Simulation summary

Crystal  Symmetry  Case  expt.  Theory  Remark  Result
(100)-oriented monoclinic WGeSi surface  C2/m, monoclinic  4.0 Å thick  -  DFT (PBEsol)  -  γ_surf 2.1 J/m2
rock-salt ScN  Fm-3m  (001) surface, 11.2 Å film  -  DFT (PBEsol)  -  work function 3.6 eV
rhombohedral Sb2Se2Te  R3m, rhombohedral  freestanding sheet, 3-layer  -  PET-MAD-S 1.6+D3(BJ) (machine-learned potential)  -  cleaving energy 0.4 J/m2
cubic ordered Ba0.5Sr0.5Zr0.5Ti0.5O3  F-43m, cubic  -  -  MACE-MPA-0+D3(BJ) (machine-learned potential)  -  cell volume per atom 14 Å³ per atom
NiSi2  Fm-3m  (111) surface, 12.6 Å film  -  SevenNet-0 (machine-learned potential)  -  γ_surf 0.8 J/m2
monoclinic ordered Ge0.75Si0.25  Cm, monoclinic  -  -  DFT (PBE)  -  unit-cell edge length a 6.952 Å; b 4.015 Å; unit-cell parameter c 6.952 Å; D_calc 4.464 g/cm³; nearest-neighbor distance averaged over all atoms 2.441 Å; Ge–neighbour distance averaged over the 4 closest atoms 2.464 Å
orthorhombic Hf3Co2RuB3  Amm2, orthorhombic  -  -  r2SCAN meta-GGA  doubtful: it includes the strain energy of another functional's geometry  E_f -0.7 eV/atom
trigonal TiSSe  P3m1, trigonal  freestanding sheet, 3-layer  -  revPBE  -  electronic DOS in a window of about ±0.2 eV centered on the Fermi energy 0.231 states/eV per atom
monoclinic ordered ZnS0.6Te0.4  C2, monoclinic  neutral vacancy on the tellurium sublattice, simulation box of 40 atoms  -  DFT (PBEsol)  -  computed largest spacing between adjacent energy levels near the Fermi level 1.743 eV; computed HOMO-LUMO gap 1.743 eV
tetragonal ordered Cd0.6Hg0.4Te  I-4m2, tetragonal  -  -  RPBE  -  computed HOMO-LUMO gap 0.034 eV
(100)-oriented orthorhombic AgAuPdSn surface  Pmn2_1, orthorhombic  9.4 Å thick  -  AM05  -  electronic DOS in a window of about ±0.2 eV centered on the Fermi energy 0.404 states/eV per atom
bcc Sr  -  -  Sr (Fm-3m): volume 56.32 Å³/atom (diffraction)  PET-OMAD-S (machine-learned potential)  -  cell volume per atom 51 Å³ per atom
monoclinic YIn3O6  Pc, monoclinic  -  -  r2SCAN+D3(BJ)  -  ΔE_mix vs. Pbcn In2O3 and Pbcn Y2O3 7.525 meV/atom
In3GaSb2P2  Cmm2  -  -  PBEsol+D3(BJ)+SOC  doubtful: it includes the strain energy of another functional's geometry  E_f 0.0 eV/atom
GaSn  I-4m2  (100) surface, 8.3 Å film  -  DFT-LDA  -  work function 4.1 eV
(11-20)-oriented rhombohedral Cs2O surface  R-3m, rhombohedral  6.4 Å thick  Cs2O (R-3m): electron affinity 0.6 eV (n-type)  PBE+D3(BJ)  -  electron affinity χ 1.6 eV
(010)-oriented monoclinic ordered Cd0.4Hg0.6Se0.4Te0.6 surface  Cm, monoclinic  9.2 Å thick  -  PBE+D4  -  computed band gap E_g 1.0 eV
trigonal SnSi2CGe2  P3m1, trigonal  neutral vacancy on the tin sublattice, simulation box of 24 atoms  -  r2SCAN meta-GGA  doubtful: the result may have an error that comes from the set-up or the analysis  avg. 1NN radial relaxation around the defect (+ outward, − inward) 0.330 Å
L12 TaCo3  Pm-3m, cubic  neutral vacancy on the cobalt sublattice, 32-atom cell, Co-rich growth conditions  -  r2SCAN meta-GGA  -  defect formation energy 2.2 eV
monoclinic ordered WS1.5Se0.5  C2/m, monoclinic  substitutional iron impurity at the tungsten site (next to 4 S and 2 Se), 1 out of 8  -  MACE-MPA-0+D3(BJ) (machine-learned potential)  -  energy of substitution 1.9 eV
CdI2  -  freestanding sheet, in-plane strain ε_xx = ε_yy = +1%  -  HSE06 hybrid DFT  -  electron affinity χ 3.5 eV
tetragonal ordered SrHf0.5Ti0.5O3  P4/mmm, tetragonal  -  -  SevenNet-0+D3(BJ) (machine-learned potential)  -  cell volume per atom 13 Å³ per atom
(100)-oriented orthorhombic TaWN2 surface  Imm2, orthorhombic  8.8 Å thick  -  PET-MAD-S 1.6 (machine-learned potential)  -  γ_surf 2.4 J/m2
PdCd3  Pm-3m  -  -  DFT (PBE)  -  mean magnitude of the group velocity on the Fermi surface 11.73 10⁵ m/s
LaAu3  -  (0001)-cut slab, about 7 Å thick, with cadmium in place of the outermost lanthanum  -  DFT (PBEsol)  -  electronic DOS in a window of about ±0.2 eV centered on the Fermi energy 0.297 states/eV per atom
cubic ordered CdTe0.75Se0.25  P-43m, cubic  neutral cadmium self-interstitial, simulation box of 32 atoms  -  DFT (PBEsol)  doubtful  total spin magnetic moment of the cell 0.248 Bohr magnetons; largest single-site spin moment (m_max) 0.061 Bohr magnetons
rhombohedral BAlSb2  R3m, rhombohedral  neutral vacancy on the aluminum sublattice, simulation box of 28 atoms  -  r2SCAN meta-GGA  -  electronic DOS in a window of about ±0.4 eV centered on the Fermi energy 0.182 states/eV per atom
rhombohedral CdCl2  R-3m, rhombohedral  freestanding sheet, 3-layer  -  PBE+D3(BJ)  -  electron affinity χ 4.3 eV
Ge3Si3N8  P-6  -  -  r2SCAN meta-GGA  -  computed largest spacing between adjacent energy levels near the Fermi level 3.560 eV; computed HOMO-LUMO gap 3.560 eV
NiSi  -  (001)-cut slab, about 8 Å thick, with cobalt in place of the outermost nickel  -  DFT (PBEsol)  -  nearest-neighbor distance averaged over all atoms 2.243 Å; vertical distance between the top and bottom atoms 6.564 Å; d_NN between a substituted site and the rest of the film 2.213 Å
rhombohedral Na2HCl  R-3m, rhombohedral  -  -  PET-MAD-S 1.6 (machine-learned potential)  -  cell volume per atom 18 Å³ per atom
NiTeSe  P3m1  (11-20) surface, 5.6 Å film  -  DFT (PBEsol)  -  electronic DOS in a window of about ±0.2 eV centered on the Fermi energy 0.738 states/eV per atom